Computed values

* AlB2-type MgB2 (P6/mmm): PBEsol unit-cell edge length a 3.065 Å, c-axis lattice parameter 3.496 Å [experiment: a = 3.086, c = 3.528 Å (powder XRD)]
* CaGeO₃ perovskite (Pnma): PBEsol unit-cell edge length a 5.304 Å, lattice constant b 7.454 Å, c-axis lattice parameter 5.260 Å [experiment: a = 5.27 Å (single crystal, 295 K, single-crystal XRD, on the paper's own axes)]